CuMg2InSe4 (copper magnesium indium selenide) (Cm, monoclinic) by GW (G0W0 from HSE06) → calculated minimum direct energy gap 1.49 eV, calculated band gap including spin-orbit coupling 1.48 eV, calculated direct band gap with SOC 1.48 eV
MgCd4S5 (magnesium cadmium sulfide) (R3m, rhombohedral), magnesium-site manganese, under the most favorable growth conditions for the defect by r2SCAN+rVV10 with HSE06 band edges → defect formation energy ΔHD,q (q = 0, EF = EV) 0.01 eV
amorphous Nb2Zr2O9 on single-layer WSe2 by DFT-r2SCAN (remark: a learned potential made the glass; this method failed its lab check) → ρ (insulator) 4.504 g/cm3, ε_inf (insulator) 4.308
NbNi3Au2 intermetallic (Cmmm, orthorhombic) by DFT-r2SCAN → unsigned quadrupole coupling constant (QCC) of Au 42.7 MHz, highest Au NQR frequency 21.4 MHz
bismuth(III) selenite (P2_1/c, monoclinic), bismuth-site tin, 4e position (0.33, 0.13, 0.69), grown under conditions most conducive to this defect by r2SCAN with HSE06 band edges → defect formation energy ΔHD,q (q = +1, EF = EV) -0.84 eV
Na2Ta4O11 (sodium tantalum oxide) (R-3c, rhombohedral), oxygen-site carbon, 18e position (0.75, 0, 0.25), grown under conditions most conducive to this defect by r2SCAN with HSE06 band edges → defect formation energy ΔHD,q (q = +1, EF = EV) 0.39 eV
Cr4F9O3 (P1, triclinic) by r2SCAN+U shifted to the HSE06 gap → linear absorption coefficient (direct transitions, 589 nm) 29 per μm, ideal solar conversion efficiency of a 0.5 micron thick PV cell without phonon-assisted absorption 24.0 %
KLiHg2Br6 (potassium lithium mercury bromide) (R-3, rhombohedral) by r2SCAN+rVV10 → electric field gradient Vzz at Hg 53.1 ×10²¹ V/m², Hg quadrupolar asymmetry parameter ηQ 0.00, unsigned quadrupole coupling constant (QCC) of Hg 497 MHz, highest Hg NQR frequency 248 MHz
KAu2PuBr8 (potassium gold plutonium bromide) (P-1, triclinic) by r2SCAN+rVV10 → unsigned quadrupole coupling constant (QCC) of Au 321 MHz, highest Au NQR frequency 162 MHz
jeppeite (potassium hexatitanate) (C2/m, monoclinic), r2SCAN-optimized structure by G0W0 from HSE06 → calculated minimum direct energy gap 5.07 eV; vs observed: band gap = 3.5 eV (powder)
Ta4AuZnC2 (tantalum gold zinc carbide) (P-6m2, hexagonal) by DFT-r2SCAN → electric field gradient Vzz at Au -41.5 ×10²¹ V/m², Au quadrupolar asymmetry parameter ηQ 0.00, unsigned quadrupole coupling constant (QCC) of Au 548 MHz, highest Au NQR frequency 274 MHz
V12MnAl3 intermetallic (Pmmm, orthorhombic) by r2SCAN + spin-orbit coupling → magnetocrystalline anisotropy constant 0.014 MJ/m³, magneto-crystalline anisotropy energy E_MCA 0.019 meV per magnetic atom, anisotropy field 0.18 T, magnetic hardness parameter 0.66, BH_max limit 8 kJ/m³
gamma-disilver tungstate (Fd-3m, cubic), r2SCAN-optimized structure by G0W0 and the Bethe-Salpeter equation, for the lowest exciton, which may be dark or indirect → calculated optical gap 3.38 eV; vs observed: band gap = 3.21 eV (powder, diffuse reflectance)
Na3BiPu2Se6 (sodium bismuth plutonium selenide) (C2/m, monoclinic) by r2SCAN+rVV10 shifted to the HSE06 gap → absorption threshold for vertical transitions at α = 10 μm⁻¹ 4.11 eV
IrPtB (iridium platinum boride) (Fdd2, orthorhombic) by DFT-r2SCAN → electric field gradient Vzz at Ir -11.9 ×10²¹ V/m², Ir quadrupolar asymmetry parameter ηQ 0.81, unsigned quadrupole coupling constant (QCC) of Ir 234 MHz, highest Ir NQR frequency 129 MHz, electric field gradient Vzz at Pt 4.36 ×10²¹ V/m², Pt quadrupolar asymmetry parameter ηQ 0.81
Ca3Fe2N4 (calcium iron nitride) (Imm2, orthorhombic) by DFT-r2SCAN → root-mean-square displacement of Ca along one axis at 298 K 0.099 Å, root-mean-square displacement of Fe along one axis at 298 K 0.083 Å, root-mean-square displacement of N along one axis at 298 K 0.105 Å
BaTi4Se8 (R-3m) by DFT-HSE06 → size of the largest magnetic moment inside any titanium atomic sphere 0.80 μB
PbBi4Te7 (lead bismuth telluride) (P-3m1, trigonal) by r2SCAN + spin-orbit coupling (remark: The undoped crystal's own electrons and holes change the coefficient by 10 μV/K or more up to 10¹⁹ per cm³ at 300 K, up to 10²⁰ at 600 K and up to 10²⁰ at 900 K, and the second set's often at heavier doping and lower temperature too. Those values hang on the gap, and on giving electrons and holes the same relaxation time. r2SCAN usually makes a gap too narrow. HSE06 gives these bands a gap of 0.07 eV) → intrinsic Seebeck coefficient along the a axis at room temperature 3 μV K⁻¹, intrinsic Seebeck coefficient along the a axis at 600 K 1 μV K⁻¹, intrinsic Seebeck coefficient along the a axis at 900 K -15 μV K⁻¹, Seebeck coefficient Sc of the undoped material at room temperature 306 μV K⁻¹
F6GeHg3O2 (P-3m1, trigonal) by r2SCAN+rVV10 → electric field gradient Vzz at Hg -50.8 ×10²¹ V/m², Hg quadrupolar asymmetry parameter ηQ 0.20, unsigned quadrupole coupling constant (QCC) of Hg 475 MHz, highest Hg NQR frequency 239 MHz
RbBiMnI6 (P312) by r2SCAN + spin-orbit coupling → Mn orbital moment for magnetization along [0 1 −0.16] 0.028 μB, Mn orbital moment for magnetization along [0 0.15 1] 0.026 μB
Pd3PtBi2 intermetallic (Immm, orthorhombic) by DFT-r2SCAN → electric field gradient Vzz at Pt -12.7 ×10²¹ V/m², Pt quadrupolar asymmetry parameter ηQ 0.10
VCo2Ni8 (C2/m) by r2SCAN + spin-orbit coupling → V orbital moment for magnetization along [0.38 0 1] -0.005 μB, Co orbital moment for magnetization along [0.38 0 1] 0.086 μB, V orbital moment for magnetization along [−0.55 0 1] -0.011 μB, Co orbital moment for magnetization along [−0.55 0 1] 0.083 μB
B6F2O11Sr3 (P2_1, monoclinic), boron vacancy defect, 2a site, fractional coordinates 0.1, 0.86, 0.94, growth limit where the defect forms most readily by r2SCAN with HSE06 band edges → defect formation energy ΔHD,q (q = -1, EF = EV) 7.54 eV
Y8RuAu2 intermetallic (C2/m, monoclinic), 197Au Mössbauer spectrum by DFT-r2SCAN → gold quadrupole splitting Δ -2.26 mm/s, electric field gradient Vzz at Au -20.5 ×10²¹ V/m², Au quadrupolar asymmetry parameter ηQ 0.47
BaHgNiF6 (barium mercury nickel fluoride) (P-31c, trigonal) by r2SCAN+U → unsigned quadrupole coupling constant (QCC) of Hg 108 MHz, highest Hg NQR frequency 53.8 MHz, electric field gradient Vzz at Ni -0.016 ×10²¹ V/m², unsigned quadrupole coupling constant (QCC) of Ni 0.063 MHz, highest Ni NQR frequency 0.031 MHz
FePdPt2 intermetallic (P4/mmm, tetragonal) by DFT-r2SCAN → electric field gradient Vzz at Pt 5.52 ×10²¹ V/m², Pt quadrupolar asymmetry parameter ηQ 0.00
BaIO6Pt (P312, trigonal) by DFT-r2SCAN → me* (∥ ab) 5.1 m_0, me*[001] 45 m_0
silver(I) permanganate (P2_1/c, monoclinic) by HSE06 + spin-orbit coupling → Seebeck coefficient S (undoped, DOS scattering, 600 K) 571 μV K⁻¹
Cl4Cs2F2Np (C2/m, monoclinic) by r2SCAN+rVV10 → calculated band gap including spin-orbit coupling 1.76 eV
FeNi2GaN (iron nickel gallium nitride) (P4/mmm, tetragonal) by r2SCAN + spin-orbit coupling → orbital magnetic moment of gallium with spins along the a axis -0.001 μB
Ge–Si–Te glass (31 at.% Ge, 39 at.% Si and 30 at.% Te) by r2SCAN with HSE06's shift (remark: a learned potential made the glass; this method failed a lab check: Tauc gap, between like materials) → calculated Tauc-plot optical bandgap 0.639 eV
Sm2Tl (Pmmn) by DFT-r2SCAN → formation energy per atom -0.40 eV per atom